Compound & Symmetry & System & Theory & Remark & Result & expt. \\
\hline
MgScZnIn & F$\bar{4}$3m, No. 216 & - & DFT-PBEsol & without LO-TO splitting & maximum zone-center phonon frequency (no LO-TO splitting) 221 cm^-1 & - \\
Pb$_2$Si$_3$Ge$_5$ & Imm2, No. 44 & - & PET-OMAD-S (machine-learned potential) & - & shear sound speed (polycrystalline) 2.268 km s⁻¹; θ$_D$ from the mean sound velocity 258.1 K & - \\
NiAs-type scandium monotelluride & - & B$_{\mathrm{Te}}$, B doping level: 25% & DFT-PBEsol & - & average DOS within approximately ±0.4 eV of the Fermi level 0.771 states/eV per atom & - \\
Br4 I2 Pd1 Rb2 & I4/mmm, no. 139 & bromine-site chlorine, 1 in every 16 substituted & r2SCAN+SOC & doubtful: it includes the strain energy of another functional's geometry & energy of substitution -0.24 eV & - \\
ScAgAs$_2$ & P4/nmm, No. 129 & - & DFT-PBEsol & - & average DOS within approximately ±0.2 eV of the Fermi level 0.329 states/eV per atom & - \\
Fe$_4$Ni$_5$ & Immm, No. 71 & - & DFT-r2SCAN & - & net magnetic moment μ 1.70 μ_B/atom & - \\
V$_{11}$Ru & C2/m, No. 12 & Hf$_{\mathrm{V}}$ (site 3 of 5), 1 of 22 replaced & BEEF-vdW & - & average DOS within approximately ±0.4 eV of the Fermi level 1.340 states/eV per atom & - \\
In$_3$Ga$_2$PSb$_4$ & R3m, No. 160 & - & MACE-MPA-0 (machine-learned potential) & - & Voigt–Reuss–Hill shear modulus 20.38 GPa; Young's modulus (Voigt–Reuss–Hill average) 53.14 GPa; C$_{11}$ 78.49 GPa; C$_{12}$ 32.69 GPa; C$_{13}$ 24.55 GPa; C$_{33}$ 85.12 GPa & - \\
NaBa3NbO6 & R-3c & neutral Ba interstitial, 44-atom cell, from the pure elements & DFT-HSE06 & doubtful: it includes the strain energy of another functional's geometry & formation enthalpy 4.99 eV & - \\
Cs$_2$IrOCl$_5$ & Cmcm, No. 63 & - & DFT-PBEsol & - & cell length a 7.037 Å; cell length b 16.41 Å; c lattice constant 8.634 Å & - \\
U$_3$Al$_2$Si$_3$ & I4cm, No. 108 & Nb$_{\mathrm{U}}$ (10-fold site), 1 of 12 replaced & DFT-PBEsol & - & average DOS within approximately ±0.4 eV of the Fermi level 1.604 states/eV per atom; spin polarization P close to the Fermi level 10.53 %; net spin magnetisation per cell 2.235 μ_B; maximum site-projected spin moment 1.302 μ_B & - \\
CaMgP$_2$Se$_6$ & R3, No. 146 & sheet, 1-layer-thick film & r2SCAN+rVV10 & - & direction-averaged hole mass m$_h$ (harmonic mean) 0.817 mₑ & - \\
rutile-type iridium dioxide & - & Zr$_{\mathrm{Ir}}$, 1 of 8 replaced & optB88-vdW & doubtful: it includes the strain energy of another functional's geometry & energy of substitution -7.16 eV & - \\
PbCd3S4 & Cm & Se substituting for S (next to 3 Cd), 1 in 16 & DFT-HSE06 & - & calculated largest spacing between adjacent energy levels near the Fermi level 2.074 eV; calculated HOMO-LUMO energy gap ΔE$_{HL}$ 2.074 eV & - \\
Sr2FeTaO6 & P21/c & (010) surface, 11.2 Å film & DFT-HSE06 & not the ground state & calculated energy band gap 2.90 eV & Sr2FeTaO6 (alloy, Pnma): band gap 2.08 eV (nanostructure, diffuse reflectance) \\
CuFeSb & - & (100) film, ~8 Å thick, outermost Cu replaced by Au & DFT-r2SCAN & - & net magnetic moment μ 0.87 μ_B/atom & - \\
olivine manganic phosphate & - & - & DFT-r2SCAN & not the ground state & cell length a 9.687 Å; cell length b 5.942 Å; c lattice constant 4.814 Å & - \\
Sn$_2$SSe$_3$ & Cm, No. 8 & - & HLE16 & doubtful & electron band mass 0.72 mₑ & - \\
CaTaN$_2$ & R$\bar{3}$m, No. 166 & - & PET-MAD-S 1.6 (machine-learned potential) & - & lowest q = 0 optical phonon frequency ν$_{opt}$ (minus sign if imaginary) 171.6 cm^-1 & - \\
Pb2CdSTe2 & P-3m1 & (11-20) surface, 10.8 Å film & DFT-HSE06 & - & ionization potential (IP) 5.07 eV & - \\
SrPd$_4$Si$_2$ (001) surface & P4$_2$/mnm, No. 136 & 9.4 Å thick film & DFT-PBEsol & - & work function φ 3.83 eV & - \\
DySBr & Pmmn, No. 59 & sheet, 1-layer-thick film & r2SCAN+D3(BJ) & - & net magnetic moment μ 1.67 μ_B/atom & - \\
MgNi$_3$ & P6$_3$/mmc, No. 194 & - & DFT-HSE06 & - & average DOS within approximately ±0.2 eV of the Fermi level 0.348 states/eV per atom; spin polarization P close to the Fermi level -50.60 %; maximum site-projected spin moment 0.641 μ_B & - \\
RhNiCu$_2$ & I$\bar{4}$m2, No. 119 & - & DFT-PBEsol & - & heat of formation 0.07 eV atom⁻¹ & - \\
Ga$_3$NP$_2$ & Imm2, No. 44 & neutral v$_{\mathrm{Ga}}$ (next to 1 N), 30-atom host supercell, chemical potentials taken from the elemental phases & DFT (LDA) & doubtful: it includes the strain energy of another functional's geometry & formation enthalpy 4.15 eV & - \\
GeAs$_2$Te$_4$ & R$\bar{3}$m, No. 166 & vanadium substitutional on tellurium (3-fold site), 1 of 16 replaced & sX-LDA & doubtful: the moment doesn't fit the electron count, so bands are partly filled on this k-mesh & calculated HOMO-LUMO energy gap ΔE$_{HL}$ 0.000 eV; net spin magnetisation per cell 3.591 μ_B; maximum site-projected spin moment 2.755 μ_B & - \\
Ga$_2$Al$_2$NP$_3$ (11$\bar{2}$0) surface & R3m, No. 160 & 7.3 Å thick film & DFT-HSE06 & - & E$_{vac}$ − E$_{CBM}$ 3.66 eV & - \\
Sr$_2$GeAsSb (100) surface & P$\bar{1}$, No. 2 & 13.5 Å thick film & DFT-r2SCAN & - & ionization potential (IP) 3.65 eV & - \\
Zr3FeN & Cmcm & Co substituting for Fe, 1 in 6 & DFT-HSE06 & doubtful: it includes the strain energy of another functional's geometry & energy of substitution -4.01 eV & - \\
Mg$_2$SeI$_2$ & - & Te$_{\mathrm{Se}}$ in a sheet, 1 of 7 replaced & DFT-HSE06 & - & calculated largest spacing between adjacent energy levels near the Fermi level 3.425 eV; calculated HOMO-LUMO energy gap ΔE$_{HL}$ 3.425 eV & - \\
SnFeLa2O6 & R-3, rhombohedral & - & PET-OMat-S (machine-learned potential) & not the ground state; without LO-TO splitting & maximum zone-center phonon frequency (no LO-TO splitting) 586 cm^-1 & - \\
Mg$_5$ZnGa$_6$ (001) surface & Immm, No. 71 & 12.7 Å thick film & HISS & doubtful & work function φ 3.89 eV & - \\